Relaxed structures from a DFT study of Si on O's site in Sc2O3 (Ia-3)

They can include metastable forms and reference structures, such as a clean host or a free molecule. Learned potentials proposed many of the starting structures, and made any amorphous part.

A periodic cell (O47Sc32Si, charge +1, atomic moments summing to 0.6 μB), relaxed in r2SCAN with forces of up to 0.20 eV/Å left:
80
Lattice="0 0 -9.8336 0 9.8336 0 9.8336 0 0" pbc="T T T"
Sc 7.36 2.069 -9.817
Sc 2.497 2.816 -9.783
Sc 0.005 4.934 -9.76
Sc 7.378 6.998 -9.829
Sc 0.023 9.795 -9.818
O 8.492 8.491 -8.959
O 3.536 1.274 -8.909
O 6.316 3.605 -8.889
O 1.44 6.184 -8.859
O 8.919 1.369 -8.594
O 3.988 8.4 -8.573
O 6.192 0.896 -8.499
O 5.859 6.278 -8.548
O 0.968 3.525 -8.414
O 3.645 3.971 -8.408
O 8.556 5.851 -8.393
O 1.311 8.863 -8.449
Sc 4.971 2.433 -7.752
Sc 0.017 7.381 -7.743
Sc 7.644 9.719 -7.476
Sc 2.131 4.939 -7.378
Sc 7.023 4.887 -7.364
Sc 2.832 9.799 -7.397
Sc 9.762 2.376 -6.999
Sc 4.898 7.324 -7.038
O 1.346 0.935 -6.358
O 4.107 1.303 -6.277
O 8.54 3.982 -6.261
O 3.634 5.814 -6.262
O 6.173 8.819 -6.34
O 5.863 3.493 -6.194
O 0.992 6.326 -6.216
O 8.86 8.363 -6.238
O 8.174 1.165 -6.093
O 6.33 6.18 -5.861
O 3.528 8.52 -5.861
O 1.221 3.543 -5.476
Sc 2.752 2.136 -5.03
Sc 9.752 5.156 -4.97
Sc 9.729 9.825 -5.025
Sc 7.412 2.706 -4.944
Sc 4.994 4.918 -4.887
Sc 2.49 7.055 -4.882
Sc 7.346 7.72 -4.923
Sc 4.958 9.778 -4.93
Si 0.332 2.425 -4.259
O 6.308 1.252 -3.966
O 3.623 3.637 -3.989
O 1.37 8.673 -3.983
O 8.389 6.231 -3.925
O 3.612 0.948 -3.573
O 9.137 3.628 -3.555
O 3.986 6.296 -3.616
O 5.855 8.418 -3.626
O 8.53 8.886 -3.554
O 6.318 3.924 -3.51
O 1.276 5.934 -3.52
Sc 4.969 2.455 -2.796
Sc 9.832 7.432 -2.781
Sc 2.787 4.893 -2.463
Sc 7.049 9.821 -2.456
Sc 7.747 4.931 -2.405
Sc 2.169 9.819 -2.443
Sc 4.937 7.345 -2.109
Sc 9.827 2.477 -1.782
O 6.22 5.827 -1.393
O 3.635 8.873 -1.43
O 8.538 0.897 -1.337
O 5.856 1.371 -1.297
O 3.981 3.508 -1.287
O 1.316 4.03 -1.263
O 8.924 6.311 -1.255
O 0.98 8.436 -1.291
O 1.437 1.276 -0.965
O 8.406 3.657 -0.864
O 3.535 6.18 -0.949
O 6.313 8.516 -0.936
Sc 4.924 4.898 -0.003
Sc 2.48 7.694 -0.014
Sc 4.911 9.811 -0.028

A periodic cell (O95Sc64Si, charge -2), relaxed in r2SCAN with forces of up to 0.16 eV/Å left:
160
Lattice="-9.8336 -9.8336 0 -9.8336 0 -9.8336 0 -9.8336 -9.8336" pbc="T T T"
O -11.193 -11.121 -18.798
O -13.826 -13.347 -18.378
O -16.044 -15.69 -18.309
Sc -11.994 -9.867 -17.287
Sc -12.66 -14.741 -17.205
Sc -14.766 -12.274 -16.873
Sc -9.792 -7.411 -16.836
O -8.495 -8.948 -16.341
O -16.014 -13.786 -16.162
O -13.499 -10.775 -16.157
O -15.557 -18.38 -16.127
O -10.85 -11.309 -16.112
O -13.821 -16.147 -16.042
O -18.072 -15.98 -15.912
O -11.366 -8.626 -15.877
O -13.353 -13.457 -15.704
Sc -17.037 -17.482 -14.946
Sc -9.837 -9.901 -14.905
Sc -12.293 -16.854 -14.755
Sc -14.731 -14.728 -14.753
Sc -9.834 -14.737 -14.752
Sc -17.213 -12.657 -14.764
Sc -12.308 -11.946 -14.763
Sc -14.745 -9.834 -14.746
Sc -9.683 -5.146 -14.638
O -13.333 -18.391 -13.824
O -16.045 -16.021 -13.841
O -11.232 -13.472 -13.824
O -8.45 -11.124 -13.834
O -13.357 -8.56 -13.791
Si -9.28 -7.85 -13.732
O -10.755 -16.147 -13.476
O -15.683 -13.366 -13.462
O -13.822 -11.23 -13.466
O -13.428 -15.687 -13.364
O -8.548 -13.809 -13.356
O -11.14 -10.814 -13.394
O -6.161 -8.894 -13.403
O -18.341 -13.816 -13.335
O -10.94 -6.18 -13.23
Sc -14.735 -17.221 -12.667
Sc -9.837 -12.265 -12.657
Sc -7.787 -9.719 -12.378
Sc -16.868 -14.822 -12.303
Sc -11.925 -14.75 -12.301
Sc -12.595 -9.825 -12.3
Sc -2.798 -9.839 -12.3
Sc -11.993 -4.83 -12.259
Sc -9.826 -17.214 -11.958
Sc -14.738 -12.316 -11.951
Sc -4.955 -12.258 -11.942
Sc -9.925 -7.247 -11.546
O -11.107 -18.732 -11.257
O -8.545 -15.695 -11.258
O -6.236 -10.73 -11.26
O -13.45 -13.834 -11.223
O -16.023 -10.793 -11.247
O -10.776 -13.347 -11.129
O -18.699 -11.239 -11.143
O -8.932 -11.177 -11.141
O -11.194 -8.898 -11.088
O -13.834 -8.443 -11.114
O -3.962 -8.434 -11.144
O -5.853 -6.347 -11.118
O -8.533 -5.734 -11.06
O -10.787 -3.467 -11.092
O -11.227 -16.041 -10.796
O -16.12 -13.494 -10.777
O -6.349 -13.44 -10.78
O -13.334 -11.141 -10.783
O -3.546 -11.095 -10.767
O -8.468 -8.51 -10.69
O -11.343 -6.081 -10.582
Sc -17.19 -11.97 -9.859
Sc -7.407 -11.893 -9.875
Sc -14.736 -9.858 -9.86
Sc -4.953 -9.803 -9.871
Sc -7.386 -16.859 -9.849
Sc -9.832 -14.757 -9.849
Sc -4.941 -14.728 -9.842
Sc -12.285 -12.663 -9.821
Sc -19.641 -9.831 -9.849
Sc -9.854 -9.848 -9.803
Sc -12.35 -7.729 -9.775
Sc -2.438 -7.733 -9.849
Sc -7.364 -6.995 -9.786
Sc -4.895 -4.935 -9.829
Sc -9.852 -4.839 -9.755
Sc -12.316 -2.779 -9.829
O -8.476 -13.42 -8.956
O -11.24 -11.145 -8.863
O -16.129 -8.554 -8.943
O -6.31 -8.531 -8.875
O -13.409 -6.192 -8.872
O -3.494 -6.222 -8.879
O -8.414 -3.625 -8.86
O -8.914 -16.141 -8.606
O -15.649 -11.277 -8.576
O -5.871 -11.213 -8.569
O -0.925 -8.439 -8.602
O -13.788 -13.397 -8.531
O -3.65 -8.9 -8.485
O -10.782 -8.433 -8.502
O -8.905 -6.297 -8.494
O -8.514 -0.972 -8.49
O -11.11 -13.841 -8.429
O -8.553 -10.773 -8.424
O -13.465 -8.916 -8.434
O -6.181 -5.852 -8.414
O -11.144 -3.926 -8.393
Sc -14.755 -7.374 -7.76
Sc -9.828 -12.321 -7.699
Sc -4.88 -7.38 -7.702
Sc -9.818 -2.443 -7.738
Sc -7.697 -14.683 -7.453
Sc -16.804 -9.875 -7.424
Sc -11.938 -9.847 -7.354
Sc -7.025 -9.829 -7.376
Sc -2.757 -4.966 -7.323
Sc -7.714 -4.918 -7.345
Sc -9.837 -7.374 -7
Sc -4.893 -2.498 -7.02
O -13.436 -10.82 -6.316
O -8.542 -8.892 -6.309
O -11.13 -5.85 -6.313
O -6.189 -4 -6.298
O -8.877 -13.369 -6.196
O -10.755 -11.226 -6.195
O -5.851 -8.436 -6.199
O -3.924 -6.347 -6.179
O -1.222 -5.884 -6.227
O -8.881 -3.514 -6.2
O -6.324 -11.113 -5.859
O -6.288 -1.326 -5.865
O -11.225 -8.549 -5.837
O -8.44 -6.202 -5.831
O -3.5 -3.66 -5.847
Sc -12.251 -11.978 -4.906
Sc -9.828 -9.841 -4.913
Sc -7.37 -7.733 -4.913
Sc -4.883 -4.957 -4.908
Sc -7.362 -2.81 -4.908
Sc -4.894 -0.039 -4.922
Sc -2.318 -7.112 -4.83
O -8.435 -11.13 -3.992
O -6.319 -6.213 -3.985
O -1.352 -3.621 -3.969
O -8.89 -8.449 -3.636
O -5.849 -3.528 -3.627
O -3.95 -1.421 -3.625
O -11.106 -10.772 -3.522
O -6.207 -8.9 -3.527
O -3.673 -5.852 -3.489
Sc -9.822 -12.316 -2.825
Sc -4.912 -7.372 -2.807
Sc -7.718 -9.852 -2.471
Sc -7.024 -4.915 -2.471
O -3.69 -3.918 -1.372
O -5.856 -6.292 -1.298
O -8.423 -8.55 -0.969

A periodic cell (O95Sc64Si), relaxed in r2SCAN:
160
Lattice="-9.8336 -9.8336 0 -9.8336 0 -9.8336 0 -9.8336 -9.8336" pbc="T T T"
O -11.193 -11.138 -18.799
O -13.81 -13.349 -18.397
O -16.023 -15.676 -18.321
Sc -12.015 -9.891 -17.307
Sc -12.648 -14.743 -17.205
Sc -14.758 -12.28 -16.886
Sc -9.808 -7.404 -16.839
O -16.01 -13.782 -16.157
O -13.505 -10.783 -16.155
O -15.613 -18.312 -16.084
O -10.86 -11.299 -16.09
O -8.513 -8.934 -16.136
O -13.82 -16.135 -16.033
O -18.06 -15.956 -15.925
O -11.41 -8.632 -15.909
O -13.352 -13.459 -15.707
Sc -17.06 -17.386 -14.91
Sc -9.942 -9.919 -14.886
Sc -19.528 -14.817 -14.762
Sc -17.186 -12.639 -14.751
Sc -12.298 -16.853 -14.743
Sc -14.719 -14.711 -14.743
Sc -9.84 -14.731 -14.738
Sc -12.336 -11.957 -14.747
Sc -14.753 -9.839 -14.745
Sc -4.928 -9.847 -14.74
O -13.383 -18.381 -13.812
O -16.073 -15.992 -13.823
O -11.238 -13.463 -13.811
O -8.471 -11.018 -13.813
O -13.353 -8.564 -13.795
Si -9.575 -7.623 -13.834
O -10.763 -16.138 -13.466
O -13.828 -11.226 -13.451
O -15.68 -13.348 -13.449
O -11.157 -10.803 -13.383
O -6.293 -8.844 -13.401
O -13.446 -15.688 -13.349
O -18.346 -13.828 -13.35
O -8.546 -13.761 -13.343
O -10.709 -6.378 -13.273
Sc -14.753 -17.203 -12.647
Sc -9.853 -12.263 -12.637
Sc -16.859 -14.775 -12.275
Sc -11.935 -14.745 -12.289
Sc -12.618 -9.829 -12.279
Sc -7.741 -9.792 -12.267
Sc -2.808 -9.837 -12.295
Sc -11.932 -4.913 -12.26
Sc -9.828 -17.209 -11.953
Sc -14.745 -12.296 -11.928
Sc -4.922 -12.284 -11.943
Sc -9.859 -7.329 -11.46
O -11.12 -18.726 -11.255
O -8.541 -15.686 -11.257
O -6.235 -10.745 -11.264
O -13.458 -13.821 -11.211
O -16.028 -10.774 -11.219
O -10.781 -13.339 -11.12
O -18.705 -11.244 -11.128
O -8.912 -11.202 -11.117
O -11.168 -8.927 -11.087
O -13.822 -8.44 -11.106
O -3.982 -8.442 -11.141
O -5.846 -6.32 -11.106
O -8.519 -5.771 -11.075
O -10.764 -3.516 -11.109
O -11.229 -16.036 -10.787
O -16.133 -13.471 -10.758
O -6.308 -13.445 -10.771
O -13.346 -11.129 -10.763
O -3.544 -11.116 -10.768
O -8.421 -8.553 -10.685
O -11.298 -6.133 -10.613
Sc -7.381 -16.858 -9.853
Sc -4.939 -9.815 -9.857
Sc -14.73 -14.751 -9.817
Sc -9.836 -14.762 -9.844
Sc -12.294 -12.654 -9.817
Sc -17.193 -11.944 -9.83
Sc -7.392 -11.925 -9.848
Sc -9.857 -9.885 -9.763
Sc -14.75 -9.843 -9.832
Sc -12.344 -7.748 -9.762
Sc -2.442 -7.726 -9.849
Sc -7.33 -6.987 -9.764
Sc -9.826 -4.846 -9.75
Sc -12.291 -2.801 -9.845
O -8.474 -13.426 -8.95
O -16.144 -8.542 -8.906
O -6.303 -8.536 -8.873
O -13.38 -6.2 -8.873
O -3.502 -6.214 -8.879
O -11.244 -11.141 -8.849
O -8.415 -3.614 -8.848
O -8.904 -16.147 -8.599
O -5.87 -11.219 -8.569
O -0.922 -8.44 -8.596
O -13.8 -13.375 -8.521
O -15.671 -11.241 -8.537
O -3.652 -8.902 -8.491
O -10.771 -8.442 -8.499
O -8.895 -6.302 -8.497
O -11.116 -13.834 -8.427
O -8.55 -10.789 -8.408
O -13.47 -8.906 -8.413
O -6.182 -5.847 -8.4
O -11.128 -3.941 -8.404
O -8.533 -0.93 -8.445
Sc -9.843 -12.314 -7.7
Sc -14.753 -7.361 -7.744
Sc -4.888 -7.384 -7.708
Sc -9.821 -2.445 -7.732
Sc -7.665 -14.673 -7.477
Sc -16.836 -9.845 -7.381
Sc -7.026 -9.828 -7.365
Sc -11.948 -9.84 -7.328
Sc -7.712 -4.91 -7.326
Sc -2.776 -4.942 -7.345
Sc -9.834 -7.371 -6.99
Sc -4.904 -2.474 -7.006
O -13.456 -10.794 -6.282
O -8.542 -8.892 -6.299
O -11.129 -5.847 -6.302
O -6.196 -3.978 -6.274
O -8.872 -13.347 -6.2
O -10.771 -11.235 -6.181
O -5.849 -8.435 -6.195
O -3.938 -6.339 -6.186
O -1.236 -5.873 -6.246
O -8.885 -3.497 -6.183
O -6.321 -11.112 -5.86
O -11.228 -8.549 -5.82
O -8.44 -6.193 -5.818
O -3.506 -3.649 -5.843
O -6.305 -1.295 -5.848
Sc -12.269 -11.977 -4.893
Sc -9.826 -9.845 -4.902
Sc -7.368 -7.726 -4.904
Sc -2.416 -7.117 -4.926
Sc -4.885 -4.933 -4.899
Sc -7.374 -2.78 -4.896
O -8.433 -11.133 -3.977
O -6.29 -6.203 -3.978
O -1.349 -3.686 -3.978
O -8.892 -8.45 -3.63
O -5.847 -3.521 -3.624
O -3.975 -1.4 -3.621
O -11.117 -10.802 -3.508
O -6.202 -8.893 -3.517
O -3.578 -5.882 -3.519
Sc -9.815 -12.318 -2.812
Sc -4.902 -7.378 -2.806
Sc -7.716 -9.844 -2.46
Sc -7.021 -4.908 -2.464
O -3.622 -3.966 -1.419
O -5.845 -6.294 -1.306
O -8.426 -8.548 -0.961
Sc -9.819 -9.826 -0.018
Sc -4.907 -4.912 -0.021

A periodic cell (O95Sc64Si, charge +2), relaxed in r2SCAN:
160
Lattice="-9.8336 -9.8336 0 -9.8336 0 -9.8336 0 -9.8336 -9.8336" pbc="T T T"
Sc -14.75 -14.755 -19.66
O -11.181 -11.153 -18.804
O -13.813 -13.364 -18.378
O -16.033 -15.683 -18.253
Sc -12.063 -9.939 -17.334
Sc -12.632 -14.752 -17.197
Sc -14.78 -12.314 -16.87
Sc -9.955 -7.449 -16.868
O -13.521 -10.822 -16.166
O -15.572 -18.322 -16.082
O -16.052 -13.842 -16.119
O -10.845 -11.287 -16.086
O -8.512 -8.862 -16.067
O -13.804 -16.146 -16.03
O -11.52 -8.658 -15.956
O -13.359 -13.471 -15.696
O -18.501 -16.201 -15.251
Sc -9.963 -9.898 -14.897
Sc -16.894 -17.549 -14.819
Sc -12.334 -11.959 -14.752
Sc -14.756 -9.847 -14.753
Sc -12.267 -16.859 -14.742
Sc -14.7 -14.724 -14.734
Sc -9.825 -14.732 -14.742
Sc -17.186 -12.634 -14.722
Si -9.568 -7.392 -14.159
O -13.352 -18.383 -13.805
O -16.072 -16.02 -13.832
O -11.227 -13.443 -13.802
O -8.475 -11.001 -13.821
O -13.357 -8.567 -13.797
O -10.747 -16.128 -13.455
O -13.816 -11.232 -13.455
O -18.403 -13.791 -13.362
O -15.69 -13.353 -13.449
O -11.135 -10.744 -13.396
O -6.231 -8.882 -13.383
O -10.597 -6.278 -13.364
O -13.428 -15.689 -13.341
O -8.54 -13.76 -13.334
Sc -14.7 -17.187 -12.622
Sc -9.845 -12.262 -12.645
Sc -16.863 -14.743 -12.288
Sc -11.914 -14.738 -12.284
Sc -7.678 -9.869 -12.256
Sc -12.635 -9.832 -12.286
Sc -2.793 -9.837 -12.282
Sc -11.958 -4.899 -12.23
Sc -9.815 -17.202 -11.942
Sc -14.739 -12.289 -11.928
Sc -4.902 -12.309 -11.936
Sc -9.812 -7.3 -11.604
O -11.11 -18.717 -11.256
O -6.207 -10.783 -11.255
O -8.538 -15.679 -11.181
O -13.445 -13.81 -11.22
O -16.019 -10.767 -11.216
O -11.106 -8.889 -11.195
O -10.747 -13.345 -11.102
O -18.696 -11.224 -11.11
O -8.879 -11.221 -11.122
O -13.799 -8.44 -11.11
O -3.98 -8.449 -11.136
O -5.845 -6.3 -11.127
O -8.517 -5.787 -11.125
O -10.765 -3.516 -11.097
O -11.213 -16.03 -10.764
O -16.139 -13.459 -10.77
O -6.297 -13.462 -10.761
O -13.339 -11.122 -10.764
O -3.531 -11.128 -10.765
O -8.402 -8.542 -10.801
O -11.242 -6.164 -10.69
Sc -2.457 -7.722 -9.86
Sc -7.37 -16.864 -9.813
Sc -9.846 -14.761 -9.819
Sc -14.734 -14.741 -9.833
Sc -12.288 -12.645 -9.827
Sc -17.185 -11.934 -9.825
Sc -7.365 -11.947 -9.834
Sc -9.829 -9.86 -9.811
Sc -14.739 -9.838 -9.831
Sc -4.93 -9.831 -9.848
Sc -12.306 -7.745 -9.801
Sc -7.324 -6.99 -9.787
Sc -9.813 -4.85 -9.759
Sc -12.292 -2.813 -9.824
O -8.415 -13.469 -8.891
O -11.213 -11.123 -8.888
O -16.127 -8.541 -8.885
O -6.319 -8.545 -8.893
O -13.351 -6.206 -8.89
O -3.511 -6.209 -8.893
O -8.412 -3.609 -8.859
O -5.863 -11.232 -8.56
O -0.943 -8.448 -8.614
O -13.806 -13.357 -8.537
O -15.676 -11.225 -8.53
O -3.667 -8.901 -8.502
O -10.743 -8.44 -8.541
O -8.879 -6.301 -8.518
O -8.877 -16.136 -8.419
O -11.111 -13.812 -8.416
O -8.539 -10.781 -8.44
O -13.435 -8.906 -8.435
O -6.182 -5.843 -8.422
O -11.119 -3.961 -8.408
O -8.537 -0.913 -8.422
Sc -14.701 -7.371 -7.753
Sc -9.838 -12.272 -7.735
Sc -4.904 -7.384 -7.725
Sc -9.816 -2.453 -7.731
Sc -7.709 -14.695 -7.439
Sc -16.841 -9.852 -7.382
Sc -11.919 -9.83 -7.361
Sc -7.021 -9.83 -7.366
Sc -2.82 -4.919 -7.372
Sc -7.703 -4.908 -7.336
Sc -9.815 -7.367 -7.006
Sc -4.907 -2.47 -7.015
O -13.438 -10.781 -6.305
O -8.533 -8.891 -6.304
O -11.111 -5.85 -6.297
O -1.302 -5.849 -6.265
O -6.191 -3.968 -6.276
O -8.872 -13.379 -6.227
O -10.747 -11.246 -6.192
O -5.84 -8.448 -6.205
O -3.983 -6.316 -6.201
O -8.876 -3.495 -6.185
O -6.328 -11.133 -5.86
O -11.215 -8.551 -5.849
O -8.426 -6.191 -5.831
O -3.503 -3.628 -5.845
O -6.294 -1.283 -5.84
Sc -9.935 -14.514 -4.961
Sc -2.492 -7.116 -4.976
Sc -12.293 -11.922 -4.91
Sc -14.694 -9.878 -4.911
Sc -9.811 -9.826 -4.901
Sc -7.355 -7.719 -4.911
Sc -4.896 -4.914 -4.893
Sc -7.368 -2.779 -4.899
O -8.43 -11.117 -3.962
O -6.287 -6.197 -3.958
O -1.444 -3.608 -3.919
O -8.876 -8.433 -3.625
O -5.848 -3.519 -3.612
O -3.968 -1.403 -3.618
O -11.11 -10.771 -3.517
O -6.191 -8.892 -3.522
O -3.558 -5.891 -3.525
Sc -9.821 -12.257 -2.763
Sc -4.905 -7.379 -2.798
Sc -7.701 -9.821 -2.454
Sc -7.026 -4.913 -2.445
O -3.625 -3.992 -1.39
O -5.853 -6.315 -1.271
O -8.421 -8.534 -0.936
Sc -9.82 -9.825 -0.018

A periodic cell (O95Sc64Si, charge +4), relaxed in r2SCAN:
160
Lattice="-9.8336 -9.8336 0 -9.8336 0 -9.8336 0 -9.8336 -9.8336" pbc="T T T"
O -11.261 -11.122 -18.718
O -13.843 -13.37 -18.382
O -16.051 -15.687 -18.283
Sc -12.667 -14.749 -17.213
Sc -11.991 -9.834 -17.237
Sc -14.77 -12.306 -16.853
Sc -9.859 -7.352 -16.861
O -15.635 -18.279 -16.08
O -16.052 -13.809 -16.145
O -13.491 -10.779 -16.143
O -13.848 -16.125 -16.049
O -10.83 -11.286 -16.027
O -8.498 -8.849 -16.037
O -18.272 -16.021 -15.703
O -13.367 -13.454 -15.69
O -11.197 -8.594 -15.679
Sc -9.787 -9.95 -14.996
Sc -17.02 -17.433 -14.939
Sc -12.33 -16.867 -14.76
Sc -17.236 -12.628 -14.752
Sc -12.384 -11.966 -14.777
Sc -14.759 -14.722 -14.746
O -13.425 -18.377 -13.809
O -16.143 -15.997 -13.817
O -11.249 -13.443 -13.82
O -8.472 -11.125 -13.799
O -13.406 -8.552 -13.835
O -10.808 -16.143 -13.475
O -15.706 -13.334 -13.46
O -13.865 -11.24 -13.473
O -10.696 -6.343 -13.475
O -13.484 -15.685 -13.353
O -8.545 -13.875 -13.384
O -18.397 -13.808 -13.366
O -6.357 -8.805 -13.423
O -11.179 -10.727 -13.263
Sc -9.838 -12.52 -12.696
Sc -14.758 -17.167 -12.631
Si -10.171 -9.763 -12.368
Sc -11.974 -14.783 -12.28
Sc -16.858 -14.699 -12.295
Sc -7.58 -9.851 -12.293
Sc -12.949 -9.844 -12.289
Sc -2.838 -9.835 -12.295
Sc -11.967 -4.893 -12.307
Sc -9.859 -17.219 -11.955
Sc -4.916 -12.335 -11.959
Sc -14.795 -12.316 -11.913
Sc -9.821 -7.143 -11.869
O -9.378 -10.876 -11.373
O -11.169 -8.97 -11.313
O -11.158 -18.729 -11.224
O -8.564 -15.696 -11.229
O -13.458 -13.801 -11.218
O -16.062 -10.765 -11.22
O -6.305 -10.841 -11.192
O -8.541 -5.769 -11.2
O -10.738 -13.375 -11.125
O -18.757 -11.229 -11.108
O -13.859 -8.432 -11.116
O -4.027 -8.445 -11.127
O -5.87 -6.282 -11.128
O -10.804 -3.529 -11.114
O -8.457 -8.493 -10.872
O -11.253 -16.043 -10.776
O -6.317 -13.485 -10.772
O -16.158 -13.449 -10.756
O -3.577 -11.126 -10.78
O -11.234 -6.231 -10.773
O -13.413 -11.125 -10.748
Sc -7.402 -16.871 -9.844
Sc -9.853 -14.789 -9.824
Sc -14.749 -14.74 -9.825
Sc -12.296 -12.628 -9.834
Sc -17.244 -11.935 -9.835
Sc -14.812 -9.847 -9.799
Sc -4.913 -9.813 -9.825
Sc -0.03 -9.826 -9.836
Sc -12.378 -7.706 -9.813
Sc -2.479 -7.72 -9.839
Sc -7.359 -6.991 -9.828
Sc -9.855 -4.872 -9.791
Sc -12.324 -2.801 -9.832
Sc -7.255 -12.025 -9.708
Sc -9.793 -9.746 -9.601
O -8.454 -13.464 -8.909
O -11.21 -11.077 -8.897
O -16.177 -8.551 -8.882
O -6.347 -8.549 -8.917
O -13.362 -6.208 -8.913
O -3.542 -6.203 -8.895
O -8.466 -3.62 -8.886
O -10.828 -8.383 -8.565
O -8.911 -6.317 -8.555
O -8.906 -16.153 -8.54
O -13.809 -13.343 -8.55
O -15.725 -11.233 -8.533
O -5.842 -11.237 -8.535
O -8.516 -10.803 -8.505
O -13.488 -8.889 -8.451
O -0.971 -8.434 -8.532
O -11.136 -13.8 -8.445
O -3.663 -8.899 -8.445
O -6.217 -5.848 -8.441
O -11.152 -3.975 -8.437
O -8.585 -0.92 -8.395
Sc -14.758 -7.356 -7.757
Sc -9.869 -12.315 -7.723
Sc -4.933 -7.358 -7.726
Sc -9.856 -2.481 -7.737
Sc -7.732 -14.74 -7.391
Sc -16.862 -9.862 -7.39
Sc -7.034 -9.808 -7.363
Sc -7.739 -4.92 -7.376
Sc -2.819 -4.921 -7.378
Sc -11.992 -9.833 -7.349
Sc -9.858 -7.355 -7.018
Sc -4.93 -2.48 -7.03
O -13.493 -10.775 -6.307
O -8.584 -8.908 -6.35
O -11.155 -5.856 -6.319
O -1.297 -5.873 -6.31
O -6.217 -3.987 -6.312
O -8.908 -13.349 -6.221
O -10.806 -11.234 -6.215
O -5.892 -8.433 -6.221
O -3.972 -6.332 -6.205
O -8.912 -3.52 -6.202
O -6.342 -11.115 -5.877
O -11.262 -8.545 -5.868
O -8.469 -6.211 -5.865
O -3.538 -3.636 -5.862
O -6.335 -1.29 -5.845
Sc -4.978 -9.822 -4.956
Sc -9.863 -4.957 -4.959
Sc -9.84 -14.719 -4.937
Sc -12.309 -11.954 -4.915
Sc -9.863 -9.842 -4.917
Sc -7.412 -7.731 -4.917
Sc -2.458 -7.051 -4.922
Sc -4.913 -4.93 -4.929
Sc -7.363 -2.837 -4.936
Sc -4.914 -0.029 -4.931
O -8.471 -11.121 -3.977
O -6.32 -6.215 -3.997
O -1.415 -3.643 -3.979
O -8.923 -8.442 -3.644
O -5.87 -3.547 -3.63
O -4.024 -1.392 -3.631
O -11.158 -10.779 -3.528
O -6.228 -8.9 -3.533
O -3.608 -5.875 -3.539
Sc -9.856 -12.286 -2.801
Sc -4.957 -7.354 -2.84
Sc -7.751 -9.834 -2.46
Sc -7.026 -4.959 -2.463
O -3.645 -3.99 -1.409
O -5.87 -6.324 -1.298
O -8.472 -8.549 -0.943
Sc -4.932 -4.931 -0.012
